Calculated properties

Compound & Space group & System & Theory & Remark & Highest optical phonon frequency at Γ [cm^-1] & measured \\
\hline
tetragonal NaHgSbSe$_4$ & I$\bar{4}$, tetragonal & on the lattice of NaHgSbS4 & PBEsol & without LO-TO splitting & 251 & - \\
monoclinic MgZnHgO$_3$ & P2/m, monoclinic & -2% uniaxial strain along [001] & r2SCAN & without LO-TO splitting & 690 & - \\
monoclinic Li$_2$CdGeSe$_2$Te$_2$ & C2, monoclinic & - & PBEsol & without LO-TO splitting & 377 & - \\
rhombohedral CdIn$_4$P$_4$Se & R3m, rhombohedral & - & PBEsol & without LO-TO splitting & 322 & - \\
rhombohedral La$_2$InFeO$_6$ & R$\bar{3}$, rhombohedral & - & HSE06 & not the ground state; without LO-TO splitting & 678 & - \\
Mg2Sn2Se3Te & Cm & - & r2SCAN & without LO-TO splitting & 238 & - \\
tetragonal LuAu$_4$ & I4/mmm, tetragonal & - & HSE06 & without LO-TO splitting & 174 & - \\
NbS2H & R3m & - & rev-vdW-DF2 & without LO-TO splitting & 1424 & - \\
rock-salt GaN & Fm-3m & +3% biaxial strain in the (110) plane & PET-OMat-S (machine-learned potential) & without LO-TO splitting & 182 & unstrained GaN (F-43m): highest zone-centre phonon = 552 cm⁻¹ \\
monoclinic ordered Sn$_{0.75}$Ge$_{0.25}$Te & Pm, monoclinic & - & rVV10 & without LO-TO splitting & 156 & - \\
orthorhombic ordered Cd$_{0.5}$Hg$_{0.5}$S$_{0.5}$Te$_{0.5}$ & Pmm2, orthorhombic & - & PET-OMAD-S (machine-learned potential) & without LO-TO splitting & 259 & - \\
cubic MnF$_3$ & Pm$\bar{3}$m, cubic & - & r2SCAN & without LO-TO splitting & 540 & - \\
rhombohedral ZnIn$_2$GeO$_6$ & R3, rhombohedral & - & PBEsol & without LO-TO splitting & 636 & - \\
Na2AsF5 & I4mm & - & r2SCAN & without LO-TO splitting & 657 & - \\
Cd4SSe2Te & P3m1 & - & r2SCAN & without LO-TO splitting & 272 & - \\
hexagonal K$_2$ZrH$_6$ & P$\bar{6}$2m, hexagonal & - & r2SCAN & doubtful: two programs disagree under PBEsol; without LO-TO splitting & 1385 & - \\
orthorhombic Sc$_3$Se$_2$S & Immm, orthorhombic & +2% uniaxial strain along [001] & r2SCAN & without LO-TO splitting & 363 & - \\
MgGeN2 & R-3m & - & N12 & without LO-TO splitting & 677 & - \\
rhombohedral TaV$_2$MoO$_6$ & R3, rhombohedral & at 2.5 GPa & r2SCAN & doubtful; without LO-TO splitting & 697 & - \\
cubic Ba$_2$TiSnS$_6$ & Fm$\bar{3}$m, cubic & - & LDA & without LO-TO splitting & 425 & - \\
3R-GaSe & - & +0.8% uniaxial strain along [11-20] & rVV10 & without LO-TO splitting & 286 & unstrained GaSe (γ, R3m): highest zone-centre phonon = 307.4 cm⁻¹ (single crystal, 298 K, A1 mode, Raman scattering) \\
hexagonal TiC & P$\bar{6}$m2, hexagonal & - & r2SCAN & without LO-TO splitting & 423 & - \\
rhombohedral Mn$_5$Si & R32, rhombohedral & - & PBEsol & without LO-TO splitting & 404 & - \\
rhombohedral ordered In$_{0.75}$Al$_{0.25}$Sb$_{0.5}$As$_{0.5}$ & R3m, rhombohedral & +2.4% biaxial strain in the (0001) plane, other dimensions held & PBEsol & without LO-TO splitting & 325 & - \\
trigonal ordered CuS$_{0.25}$Se$_{0.25}$Te$_{0.5}$ & P3m1, trigonal & +3% biaxial strain in the (10-10) plane, other dimensions held & PBEsol & without LO-TO splitting & 256 & - \\
rhombohedral CdCN$_2$ & R$\bar{3}$m, rhombohedral & -0.5% biaxial strain in the (0001) plane & r2SCAN & without LO-TO splitting & 2047 & - \\
tetragonal MgAg$_2$SiTe$_4$ & I$\bar{4}$2m, tetragonal & -3% biaxial strain in the (100) plane, other dimensions held & r2SCAN & without LO-TO splitting & 368 & - \\
RbSnH & Ama2 & - & HSE06 & without LO-TO splitting & 1558 & - \\
trigonal ordered Sn$_{0.375}$Ge$_{0.25}$Si$_{0.375}$ & P3m1, trigonal & - & GFN1-xTB (tight binding) & without LO-TO splitting & 365 & - \\
tetragonal Pt$_2$CoAl$_3$ & P4/mmm, tetragonal & - & HSE06 & without LO-TO splitting & 388 & - \\
YMg2SbO6 & R3 & on the lattice of YCd2SbO6 & r2SCAN & without LO-TO splitting & 620 & - \\
orthorhombic Nb$_2$O$_5$ & Pmmn, orthorhombic & - & PBEsol & without LO-TO splitting & 964 & Nb2O5 (H, P2/m): highest zone-centre phonon = 995 cm⁻¹ (298 K) \\